Ag3(SeO4)F (P-43m); DFT (r2SCAN); static dielectric constant ε_0 9
monoclinic Na2BeF4 (sodium tetrafluoroberyllate) (P21/c, monoclinic); DFT (r2SCAN); static dielectric constant ε_0 5
Ba2CaSeO6 (Fm-3m); DFT (r2SCAN); static dielectric constant ε_0 15
orthorhombic CsSCN (cesium thiocyanate) (Pnma, orthorhombic); r²SCAN and r²SCAN+rVV10; static dielectric constant ε_0 5
triclinic samarium borate; DFT (r2SCAN); static dielectric constant ε_0 12 [experiment: SmBO3 (phase not stated): static permittivity 9.3 (ceramic, microwave frequency)]
cubic ZrRhBi (F-43m, cubic); DFT (r2SCAN); static dielectric constant ε_0 24
orthorhombic SbSBr (antimony sulfobromide) (Pnma, orthorhombic); r²SCAN and r²SCAN+rVV10; static dielectric constant ε_0 99
monoclinic Ba2Mg2P3 (C2/m, monoclinic); r²SCAN and r²SCAN+rVV10; static dielectric constant ε_0 16
tetragonal Ce2O2Te (cerium oxytelluride) (I4/mmm, tetragonal); r²SCAN+U and HSE06; static dielectric constant ε_0 31
monoclinic MgMoO4 (magnesium molybdate) (P2/c, monoclinic); DFT (r2SCAN); static dielectric constant ε_0 12 [experiment: MgMoO4 (C2/m): static permittivity 7.07 (ceramic, microwave frequency)]
K2MnP2S6 (P21/c); r²SCAN+rVV10 and HSE06; static dielectric constant ε_0 8
orthorhombic BaAl4O7 (Pmn21, orthorhombic); DFT (r2SCAN); static dielectric constant ε_0 11
monoclinic Ca3AsP (P21/c, monoclinic); r²SCAN and r²SCAN+rVV10; static dielectric constant ε_0 16
monoclinic Sr2BiFeO6 (P21/c, monoclinic); r²SCAN+U and HSE06; static dielectric constant ε_0 23
orthorhombic KPO2F2 (potassium difluorophosphate) (Pnma, orthorhombic); DFT (r2SCAN); static dielectric constant ε_0 5
CuAuSe4 (P21/m); DFT (r2SCAN); static dielectric constant ε_0 18
rhombohedral BaNi2(PO4)2 (R-3, rhombohedral); PBEsol+U; static dielectric constant ε_0 10
cubic Na2PtH6 (Fm-3m, cubic); DFT (r2SCAN); static dielectric constant ε_0 7
rhombohedral Li4RuH6 (R-3c, rhombohedral); DFT (r2SCAN); static dielectric constant ε_0 14
Nd2Co(SO4)2(TeO3)2 (P-1); r²SCAN+U and HSE06; static dielectric constant ε_0 8
monoclinic zirconia; DFT (r2SCAN); static dielectric constant ε_0 20 [experiment: static permittivity 25 (monoclinic)]
1T-tin diselenide; r²SCAN and r²SCAN+rVV10; static dielectric constant ε_0 17 [experiment: static permittivity 23.2 (in the basal plane, infrared reflectivity)]
cubic RbY3F10 (Fm-3m, cubic); DFT (r2SCAN); static dielectric constant ε_0 8
triclinic Ca5FeSi6O18 (P-1, triclinic); r²SCAN+U and HSE06; static dielectric constant ε_0 7
monoclinic Sn3S4 (C2/m, monoclinic); r²SCAN and r²SCAN+rVV10; static dielectric constant ε_0 37
orthorhombic GeO2 (germanium dioxide) (Ima2, orthorhombic); DFT (r2SCAN); static dielectric constant ε_0 4 [experiment: GeO2 (P42/mnm): static permittivity 14.5 (single crystal, in the basal plane, infrared reflectance)]
tetragonal La2ZnTi3O10 (I-4m2, tetragonal); DFT (r2SCAN); static dielectric constant ε_0 82
triclinic K2PbO2 (potassium plumbite) (P-1, triclinic); DFT (r2SCAN); static dielectric constant ε_0 8
orthorhombic CsTeF5 (cesium pentafluorotellurate(IV)) (Pnma, orthorhombic); DFT (r2SCAN); static dielectric constant ε_0 6
BaSn2O3 (C2/c); DFT (r2SCAN); static dielectric constant ε_0 18
β-nickel hydroxide; r²SCAN+U+rVV10 and HSE06; static dielectric constant ε_0 6
AgAuAl2Te4 (I-42m); r²SCAN and r²SCAN+rVV10; static dielectric constant ε_0 11